Simulation summary

As measured, CdSe0.2Te0.8 (alloy, F-43m) has a band gap of 1.43 eV (photoluminescence). HSE06 hybrid DFT gives ordered CdSe0.2Te0.8 [I-4m2] a calculated widest gap near the Fermi level of 1.408 eV and a calculated gap between filled and empty levels of 1.408 eV. r2SCAN meta-GGA gives TaCuZn2 [Cmmm] a bulk modulus of 152 GPa. r2SCAN meta-GGA predicts that a 2D sheet of GeBi2S4 [R-3m] (2L) has a calculated smallest direct gap of 1.081 eV. r2SCAN meta-GGA predicts that the (001) surface plane of Co4InO8 [F-43m] (thickness t = 4.1 Å) has a surface energy of 0.95 J/m2. r2SCAN meta-GGA gives Ti substituting for Zn in spinel ZnGa2O4 [Fd-3m] (12.5% Ti) a lattice constant a of 8.358 Å, a mean distance from the doped site to its 4 nearest neighbours of 2.001 Å and a change in volume per atom of 1.072 %. r2SCAN+SOC gives the (100) surface of Ti2Se [C2/m] (20.6 Å film) a work function of 4.13 eV. HISS predicts that the (11-20) surface of BaNiCu2 [R-3m] (8.3 Å film) has a density of states within about 0.2 eV of the Fermi level of 0.379 states/eV per atom. r2SCAN meta-GGA predicts that the (101) surface plane of Ba3Ti2O6 [I4/mmm] (thickness t = 11.7 Å) has a surface energy of 0.91 J/m2. PBEsol+DMFT predicts that Cr_Ca in scheelite-type CaMoO4 (1/4 substitution) has a largest lasting moment of a d shell in the paramagnet of 3.893 μB and a largest instantaneous moment of a d shell of 3.943 μB. TM predicts that Bi_As in InAsS3 [Pnma] (1/8 substitution) (remark: doubtful: it includes the strain energy of another functional's geometry) has a substitution energy of -0.93 eV. In the lab, Bi2Te3 (R-3m) shows an ionisation energy of 5.3 eV (photoemission threshold). r2SCAN+rVV10 predicts that a sheet of Bi2Te3 [Pnma] (2 layers) has an ionization potential of 5.21 eV. HSE12 gives neutral V_Cu in a sheet of CuGeO3 (30-site supercell) (remark: not the ground state) a calculated gap between filled and empty levels of 1.581 eV, a net spin moment of the cell of 3 μB and a largest spin moment on one atom of 0.793 μB. In the lab, undoped NiO (R-3m) shows a band gap of 4.0 eV (powder, O K-edge x-ray emission and absorption). AK13 gives Ni-site vanadium in NiO [R-3m] (1/26 substitution) a calculated widest gap near the Fermi level of 1.918 eV and a calculated gap between filled and empty levels of 0.078 eV. DFT (PBEsol) gives Mn substituting for Co (site 1 of 5) in RuCo [P3m1] (20% Mn) a lattice constant a of 2.614 Å, a lattice constant c of 20.19 Å, a mean distance from the doped site to its 12 nearest neighbours of 2.528 Å and a change in volume per atom of -0.108 %. SevenNet-0 (machine-learned potential) gives a neutral Sb vacancy in La5As4Sb [Immm] (50-atom cell, from the pure elements) a formation energy of 2.11 eV. r2SCAN+rVV10 predicts that a 2D sheet of BaBi2O4 [R-3m] (number of layers: 1) has an ionization potential of 4.75 eV. rMS-RPBEl predicts that a (11-20) slab of SrGeF (around 8 Å in thickness, indices relative to the ordered structure's axes, outermost Ge exchanged for Sn) has an electron affinity of 3.04 eV. DFT (PBEsol) predicts that the (010) surface plane of Ba2AlSiP [P2_1/m] (thickness t = 4.3 Å) has an ionization potential of 2.21 eV. DFT-LDA gives neutral Ga_i in ordered In0.75Ga0.25As0.75Sb0.25 [P1] (relative to the pure elements, supercell of 32 atoms) (remark: doubtful: it includes the strain energy of another functional's geometry) a formation energy of 1.39 eV. DFT (PBEsol) predicts that Ba4Au3 [R-3m] has an elastic constant C33 of 41.00 GPa, an elastic constant C44 of 14.41 GPa, a Poisson's ratio (Hill average) of 0.319, a longitudinal speed of sound in a polycrystal of 2.387 km/s, a transverse speed of sound in a polycrystal of 1.230 km/s and an elastic Debye temperature of 126.2 K. HSE06 hybrid DFT gives Ba_Cs in Cs2CaCd2Te4 [P-1] (1/8 substitution) a substitution energy of 0.26 eV. HSE06 hybrid DFT predicts that Cd6S5Se [C222] has a shear modulus (Hill average) of 18.36 GPa, a Young's modulus (Hill average) of 49.82 GPa, a Poisson's ratio (Hill average) of 0.356, a longitudinal speed of sound in a polycrystal of 4.116 km/s, a transverse speed of sound in a polycrystal of 1.945 km/s and an elastic Debye temperature of 219.8 K. SOGGA predicts that the (11-20) surface plane of SrIn2P2 [R-3m] (thickness t = 6.1 Å) (remark: doubtful) has a work function of 3.64 eV. DFT (PBEsol) predicts that the (001) surface plane of VNiGe [Pnma] (thickness t = 14.0 Å) has a density of states within about 0.2 eV of the Fermi level of 0.886 states/eV per atom.